DFT results

When hafnium-site zirconium in HfTiSi₄ (Amm2, orthorhombic) (1 in every 9 substituted) is calculated with PBE, the density of states within about 0.4 eV of the Fermi energy is 0.280 states/eV per atom.
When L12 Pd₃Au is calculated with r²SCAN (remark: doubtful), the density of states within about 0.4 eV of the Fermi energy is 1.077 states/eV per atom.
When InAlB₂P₄ (R3m, rhombohedral) is calculated with r²SCAN (remark: doubtful: the average over energy may be far from the value at the Fermi level itself, and can even change the other way), the density of states within about 0.4 eV of the Fermi energy is 0.052 states/eV per atom.
When Ga substituting for Cu in CuCo2S4 (I41/amd) (1 in 4) is calculated with rev-vdW-DF2, the density of states within about 0.4 eV of the Fermi energy is 0.320 states/eV per atom.
When a two-dimensional crystal of Ti₃WTe₆S₂ is calculated with PBEsol, the density of states within about 0.4 eV of the Fermi energy is 0.712 states/eV per atom, the degree of spin polarisation around EF is -0.20 %, the maximum spin magnetic moment on a single atom is 0.184 μ_B and the ΔE_mix vs. isostructural 2D W₂Te₃S and 2D Ti₂Te₃S is 28.82 meV/atom.
We ran rev-vdW-DF2 on β-molybdenum ditelluride and found that its density of states within about 0.4 eV of the Fermi energy is 0.371 states/eV per atom.
When Zr substituting for Ta in TaSiAs (P4/nmm) (12.5% Zr) is calculated with PBE, the density of states within about 0.4 eV of the Fermi energy is 0.255 states/eV per atom.
When Sb substituting for S (site 6 of 7) in NbMo3S7Se (P3m1) (1 in 21) is calculated with LDA (remark: doubtful), the density of states within about 0.4 eV of the Fermi energy is 0.189 states/eV per atom.
We ran PBE+D3(BJ) on Ga₄AsSb₃ (R3m, rhombohedral) and found that its density of states within about 0.4 eV of the Fermi energy is 0.049 states/eV per atom.
When silicon-site germanium (site 1 of 2) in PtPdSi₂ (P2₁/m, monoclinic) (6.25% Ge doping) is calculated with PBEsol, the density of states within about 0.4 eV of the Fermi energy is 0.253 states/eV per atom.
We ran PBE+D3(BJ) on selenium-site bismuth (next to 3 Sn) in TiSnSe₄ (P3̄m1, trigonal) (6.25% Bi doping) and found that its density of states within about 0.4 eV of the Fermi energy is 0.361 states/eV per atom.
We ran PBEsol on silicon-site arsenic in Ge₇Si (R3, rhombohedral) (1 in every 4 substituted) (remark: doubtful) and found that its density of states within about 0.4 eV of the Fermi energy is 0.240 states/eV per atom.
We ran r²SCAN on W5Au3 (Im-3m) and found that its density of states within about 0.4 eV of the Fermi energy is 0.947 states/eV per atom.
We ran r²SCAN on tin-site indium in Ti₂Sn (P6₃/mmc, hexagonal) (16.7% In doping) (remark: doubtful: the average over energy may be far from the value at the Fermi level itself, and can even change the other way) and found that its density of states within about 0.4 eV of the Fermi energy is 0.758 states/eV per atom.
When ruthenium-site palladium in Ru₂Pt (Immm, orthorhombic) (1 in every 18 substituted) is calculated with PBEsol, the density of states within about 0.4 eV of the Fermi energy is 0.980 states/eV per atom.
When germanium-site arsenic (site 1 of 3) in BaGe₅ (Imma, orthorhombic) (10% As doping) is calculated with PBEsol, the density of states within about 0.4 eV of the Fermi energy is 0.324 states/eV per atom.
We ran PBEsol on neutral antisite silicon on the germanium sublattice (next to 3 Si and 1 Sn) in SnSi₂Ge₃ (P3m1, trigonal) (calculated in a cell of 24 atoms) and found that its density of states within about 0.4 eV of the Fermi energy is 0.099 states/eV per atom.
We ran rev-vdW-DF2 on V substituting for Ti (11-fold site) in Ti (P6/mmm) (1 in 36) and found that its density of states within about 0.4 eV of the Fermi energy is 1.087 states/eV per atom.
When TaMoS₂Se₂ (P6̄m2, hexagonal) is calculated with PBE+D3(BJ) (remark: doubtful), the density of states within about 0.4 eV of the Fermi energy is 0.392 states/eV per atom.
We ran LAK on gold-site gallium in PdAu (R3̄m, rhombohedral) (1 in every 16 substituted) and found that its density of states within about 0.4 eV of the Fermi energy is 0.545 states/eV per atom.
We ran PW91 on a neutral Li-on-Ga antisite in LiAg2Ga (Fm-3m) (32-atom cell) and found that its density of states within about 0.4 eV of the Fermi energy is 0.269 states/eV per atom.
When Sr₂TiNbO₆ (Fm3̄m, cubic) is calculated with optB88-vdW, the density of states within about 0.4 eV of the Fermi energy is 0.203 states/eV per atom.
We ran r²SCAN+D4 on CsCl-type CaTl (Pm3̄m, cubic) and found that its density of states within about 0.4 eV of the Fermi energy is 0.455 states/eV per atom.
We ran PBEsol on Hf₂Zr₂NbN₅ (R3m, rhombohedral) and found that its density of states within about 0.4 eV of the Fermi energy is 0.334 states/eV per atom.
When a neutral Ta vacancy in TaNbCN (P3m1) (36-atom cell) is calculated with PBEsol, the density of states within about 0.4 eV of the Fermi energy is 0.532 states/eV per atom.
When sulfur-site phosphorus in pyrite-type copper disulfide (1 in every 16 substituted) is calculated with PBEsol, the density of states within about 0.4 eV of the Fermi energy is 0.480 states/eV per atom.
When Fe substituting for Mo in TaMo (Cmmm) (25% Fe) is calculated with LDA, the density of states within about 0.4 eV of the Fermi energy is 0.804 states/eV per atom, the degree of spin polarisation around EF is 9.80 %, the total magnetization of the cell is 0.582 μ_B and the maximum spin magnetic moment on a single atom is 0.835 μ_B.
We ran r²SCAN+SOC on silicon-site antimony (6-fold site) in NbReSi (P31m, trigonal) (1 in every 9 substituted) and found that its density of states within about 0.4 eV of the Fermi energy is 0.461 states/eV per atom.
We ran LDA on sulfur-site phosphorus (site 7 of 7) in W₂V₂S₇Te (P3m1, trigonal) (14.3% P doping) and found that its density of states within about 0.4 eV of the Fermi energy is 0.637 states/eV per atom, its total magnetization of the cell is 0.001 μ_B and its maximum spin magnetic moment on a single atom is 0.001 μ_B.
When Pd₄SiGe₃ (P2₁/m, monoclinic) is calculated with revPBE, the density of states within about 0.4 eV of the Fermi energy is 0.275 states/eV per atom.
We ran r²SCAN on Si4Ge3Sn (P3m1) and found that its density of states within about 0.4 eV of the Fermi energy is 0.056 states/eV per atom.
When NbMnP (Pnma, orthorhombic) is calculated with RPBE, the density of states within about 0.4 eV of the Fermi energy is 0.781 states/eV per atom, the degree of spin polarisation around EF is -40.26 % and the maximum spin magnetic moment on a single atom is 1.289 μ_B. When it is measured, the ordered moment is 1.2 μB (for Mn).